Simulation summary

Ba2SSe (#166) (with the lattice vectors of Pb2SSe) was studied in revPBE0, where its theoretical E_g equals 3.23 eV. IrGe (#194) was studied in HSE06, where its theoretical E_g equals 0.00 eV. Experimentally, IrGe (Pnma) has a band gap of 0 eV (a metal, no gap). Within PBEsol+SOC, In3Ni2Co (#123) is found to have a theoretical E_g of 0.00 eV. Within HSE06, AlSc2Zr (P4/mmm) (on the lattice of MgSc2Zr) is found to have a density of states N(E) averaged over approximately E_F ± 0.2 eV of 0.692 states/eV per atom and an average electron speed at the Fermi level of 3.166 10⁵ m/s. Within PBEsol, AlGaK2O4 (#10) is found to have a frequency of the lowest Γ-point optical mode (negative values denote imaginary frequencies) of 128.1 cm-1, a mean electronic dielectric constant ε_∞ of 3.529 and an orientationally averaged refractive index in the long-wavelength limit of 1.879. Within HSE06, Ru5W3 (#187) is found to have a density of states N(E) averaged over approximately E_F ± 0.2 eV of 0.728 states/eV per atom. Zn4PdSr (#187) was studied in HSE12s, where its density of states N(E) averaged over approximately E_F ± 0.2 eV equals 0.458 states/eV per atom. Hf3WCN3 (Amm2) was studied in HSE06, where its average volume per atom equals 11.4 A^3/atom. Within LAK, Mo (#229) (-3% uniaxial strain parallel to [001]) is found to have an average volume per atom of 16.1 A^3/atom. In experiments on unstrained Mo (Im-3m), the volume is 15.57 Å³/atom (diffraction). Li3NaSe2 (#115) was studied in PET-MAD-S 1.6+D3(BJ) (machine-learned potential), where its average volume per atom equals 19.4 A^3/atom. TiHf2S4Se2 (P-3m1) was studied in vdW-DF-cx (remark: doubtful: the gap is so narrow that the bands may be inverted), where its electron band mass equals 1.03 m0. Within LAK, Pd3Ir3Ge2Si (#38) is found to have a density of states N(E) averaged over approximately E_F ± 0.2 eV of 0.385 states/eV per atom. Au3CsS2 (#164) was studied in PBEsol, where its average volume per atom equals 28.6 A^3/atom. When Au3CsS2 (P-3m1) is measured, the volume is 28.11 Å³/atom (diffraction). Within PET-MAD-S 1.6 (machine-learned potential), scheelite-type CaMoO4 (I41/a) is found to have a κ_l,avg (300 K) of 3.345 W/(m K), a 300 K lattice thermal conductivity (LTC) transverse to the c axis of 3.559 W/(m K), a lattice thermal conductivity in the c direction at 300 K of 2.917 W/(m K) and a κ_l,avg (300 K, no isotope scattering) of 3.386 W/(m K). Experimentally, it has a thermal conductivity of 3.97 W/(m K) (298 K), a thermal conductivity of 3.95 W/(m K) (in the basal plane, 295 K, quoted from Flournoy and Brixner 1965) and a thermal conductivity of 3.82 W/(m K) (along c, 295 K, quoted from Flournoy and Brixner 1965). TiZrO4 (#5) ((001) biaxial strain, ε = -1.5%) was studied in PET-MAD-S 1.6 (machine-learned potential), where its average volume per atom equals 12.8 A^3/atom. Within HSE06, A15 IrMo3 (at a pressure of 2.5 GPa) (remark: without LO-TO splitting) is found to have a highest phonon wavenumber at q = 0 (without LO–TO splitting) of 219 cm-1. VPt (Pm-3m) (on the lattice of VRu) was studied in BLYP (remark: without LO-TO splitting), where its highest phonon wavenumber at q = 0 (without LO–TO splitting) equals 179 cm-1. Mg4Se7O (R3) was studied in r2SCAN, where its B_0 equals 55 GPa. BaHfBi2 (R-3m) was studied in r2SCAN, where its average volume per atom equals 34.3 A^3/atom. Within SevenNet-0 (machine-learned potential), Co6NbTi (#123) is found to have a frequency of the lowest Γ-point optical mode (negative values denote imaginary frequencies) of 120.0 cm-1. SnCuF6 (#2) (-4.5% [010] uniaxial strain, lateral dimensions fixed) was studied in CHGNet 0.3.0 (machine-learned potential), where its strain energy equals 3.286 meV/atom and its uniaxial stress (tension positive) equals -1.695 GPa. ScBiSeTe2 (#166) was studied in HSE06, where its theoretical E_g equals 1.16 eV. Au3La4Ge (#25) was studied in MACE-MPA-0 (machine-learned potential), where its formation energy per atom equals -0.81 eV/atom. Within HISS+SOC, MgPbSSe (#115) is found to have an average volume per atom of 30.3 A^3/atom.